Simulation summary

Task: estimate the PBEsol result for ordered Cd$_{0.5}$Zn$_{0.5}$Se$_{0.5}$S$_{0.5}$ (#160).
Answer: unit-cell edge length a 4.014 Å, lattice parameter c 20.11 Å, crystal density 5.127 g/cm3, mean nearest-neighbor separation 2.437 Å and mean interatomic distance between sulfur and its 4 nearest neighbouring atoms 2.432 Å

Q: What does r2SCAN give for a Ba atom occupying a K lattice site in KCu$_{4}$Se$_{3}$ (potassium copper selenide) (#123) (1 in 4)?
A: The unit-cell edge length a is 3.989 Å, the lattice parameter c is 9.745 Å, the average distance from the dopant site to its 8 nearest neighbors is 3.401 Å and the volume change per atom is -0.310 %.

Q: What does r2SCAN give for a Si atom occupying a Sb lattice site (next to 1 Al and 3 Ga) in GaAl$_{2}$Sb$_{3}$ (gallium aluminum antimonide) (#156) (1 in 12)?
A: The unit-cell edge length a is 4.321 Å, the lattice parameter c is 10.65 Å, the average distance from the dopant site to its 4 nearest neighbors is 2.452 Å and the volume change per atom is -2.173 %.

Q: What does PBEsol give for Zn substituting for Cd in CdSnAs2 (R-3m) (1 in 7)?
A: The unit-cell edge length a is 3.975 Å, the lattice parameter c is 19.23 Å, the average distance from the dopant site to its 6 nearest neighbors is 2.681 Å and the volume change per atom is -1.225 %.

Experiment gives NbPS (Immm) a = 3.438, b = 4.725, c = 11.88 Å (diffraction, on the paper's own axes) and a density of 5.29 g/cm³ (powder).
Q: What does PBE give for NbPS (#71)?
A: The unit-cell edge length a is 3.459 Å, the unit cell dimension b is 4.724 Å, the lattice parameter c is 11.98 Å, the crystal density is 5.289 g/cm3, the mean nearest-neighbor separation is 2.477 Å and the min. internuclear distance is 2.247 Å.

Q: What does r2SCAN give for Cl substituting for S in HgCdSTe (P-4m2) (1 in 8)?
A: The unit-cell edge length a is 4.476 Å, the lattice parameter c is 12.38 Å, the average distance from the dopant site to its 4 nearest neighbors is 2.976 Å and the volume change per atom is 2.311 %.

Q: What does PBEsol give for an Au atom occupying a Pd lattice site (next to 3 Ca and 6 Pb) in Ca-Pd-Pb compound CaPdPb (#189) (16.7% Au)?
A: The unit-cell edge length a is 7.928 Å, the lattice parameter c is 3.784 Å, the average distance from the dopant site to its 9 nearest neighbors is 3.004 Å and the volume change per atom is 1.323 %.

Task: estimate the PBE result for ordered Ga$_{0.5}$Al$_{0.5}$As$_{0.375}$Sb$_{0.625}$ (#1).
Answer: unit-cell edge length a 4.267 Å, unit cell dimension b 7.378 Å and lattice parameter c 14.66 Å

Task: estimate the PBE result for a Hf atom occupying a Sn lattice site in a sheet of TiSn$_{2}$S$_{6}$ (titanium tin sulfide) (1 in 6).
Answer: unit-cell edge length a 3.611 Å, unit cell dimension b 18.91 Å, average distance from the dopant site to its 6 nearest neighbors 2.561 Å and relative change in area per atom -0.259 %

As measured, WO3 (P21/c) has a = 7.297, b = 7.528, c = 7.68 Å (monoclinic, powder, P21/n setting, XRD Rietveld refinement, on the paper's own axes).
Task: estimate the PBE result for monoclinic tungstic oxide (#14).
Answer: unit-cell edge length a 7.739 Å, unit cell dimension b 7.552 Å and lattice parameter c 7.858 Å

Task: estimate the PBE result for a N atom occupying an O lattice site in zinc gallate (#141) (1 in 16).
Answer: unit-cell edge length a 5.985 Å, lattice parameter c 8.498 Å, average distance from the dopant site to its 4 nearest neighbors 2.007 Å and volume change per atom 0.386 %

Q: What does PBE give for a Zn atom occupying an Ag lattice site (site 2 of 2) in epsilon-Ag$_{3}$Sn (#59) (1 in 24)?
A: The unit-cell edge length a is 4.849 Å, the unit cell dimension b is 6.090 Å, the lattice parameter c is 5.253 Å, the average distance from the dopant site to its 12 nearest neighbors is 2.997 Å and the volume change per atom is -0.183 %.

Q: What does r2SCAN give for a N atom occupying an O lattice site (next to 2 Ta) in K$_{2}$TaSbO$_{6}$ (#123) (16.7% N)?
A: The unit-cell edge length a is 4.032 Å, the lattice parameter c is 7.938 Å, the average distance from the dopant site to its 2 nearest neighbors is 2.036 Å and the volume change per atom is 2.673 %.

Task: estimate the PBE+D3(BJ) result for a two-dimensional (2D) nanosheet of ZrPtP$_{2}$F$_{2}$ (#6) (1 layer) (remark: doubtful).
Answer: unit-cell edge length a 3.712 Å and unit cell dimension b 4.469 Å

Q: What does r2SCAN give for Sb substituting for S (site 1 of 2) in LiHS (Pmc21) (1 in 8) (remark: doubtful)?
A: The unit-cell edge length a is 6.066 Å.

Q: What does rev-vdW-DF2 give for a Sb atom occupying a Se lattice site in ordered GeS$_{0.5}$Se$_{0.5}$ (#11) (12.5% Sb)?
A: The unit-cell edge length a is 4.348 Å, the unit cell dimension b is 3.787 Å, the lattice parameter c is 10.87 Å, the average distance from the dopant site to its 3 nearest neighbors is 2.751 Å and the volume change per atom is 0.756 %.

Task: estimate the PBE result for a C atom occupying a B lattice site in titanium monoboride (#62) (1 in 16).
Answer: unit-cell edge length a 6.102 Å, unit cell dimension b 3.035 Å, lattice parameter c 4.560 Å, average distance from the dopant site to its 2 nearest neighbors 1.734 Å and volume change per atom -0.931 %

Task: estimate the PBE result for a sheet of MnPtS4.
Answer: unit-cell edge length a 3.471 Å, unit cell dimension b 5.983 Å, mean nearest-neighbor separation 2.361 Å, thickness d from the bottommost to the topmost atom 2.570 Å and mean interatomic distance between sulfur and its 3 nearest neighbouring atoms 2.377 Å

Q: What does rev-vdW-DF2 give for a Se atom occupying a S lattice site (site 2 of 4) in GeSb$_{2}$S$_{4}$ (#160) (1 in 16)?
A: The unit-cell edge length a is 3.876 Å, the lattice parameter c is 37.71 Å, the average distance from the dopant site to its 3 nearest neighbors is 2.785 Å and the volume change per atom is 0.748 %.

Measurements on TiAl (tetragonal P4/mmm) find a = 2.826, c = 4.074 Å (phase in multiphase Dy-doped Ti-Al alloy, XRD Rietveld refinement). Measurements on TiAl (γ, tetragonal, P4/mmm) find a density of 3.84 g/cm³.
Task: estimate the PBE result for γ-titanium aluminide (#123).
Answer: unit-cell edge length a 2.824 Å, lattice parameter c 4.064 Å, crystal density 3.834 g/cm3, mean nearest-neighbor separation 2.824 Å and min. internuclear distance 2.824 Å

Task: estimate the PBEsol result for a N atom occupying an O lattice site (next to 1 Si and 2 Sn) in ordered Sn$_{0.75}$Si$_{0.25}$O$_{2}$ (#65) (1 in 16).
Answer: unit-cell edge length a 6.558 Å, unit cell dimension b 6.572 Å, lattice parameter c 6.184 Å, average distance from the dopant site to its 3 nearest neighbors 2.016 Å and volume change per atom 0.939 %

Q: What does PBE give for Pd$_{8}$PI (#81)?
A: The unit-cell edge length a is 5.303 Å and the lattice parameter c is 5.893 Å.

Task: estimate the PBEsol result for P substituting for S (next to 1 Cd and 3 Zn) in Cd3Zn2S3Se2 (Cm) (1 in 9).
Answer: unit-cell edge length a 13.39 Å, unit cell dimension b 4.045 Å, lattice parameter c 9.957 Å, average distance from the dopant site to its 4 nearest neighbors 2.358 Å and volume change per atom 0.019 %

Task: estimate the PBE result for the Fe-Co-Ni compound FeCo$_{2}$Ni$_{2}$ (#139).
Answer: unit-cell edge length a 2.482 Å, lattice parameter c 17.97 Å, crystal density 8.737 g/cm3, mean nearest-neighbor separation 2.471 Å and min. internuclear distance 2.469 Å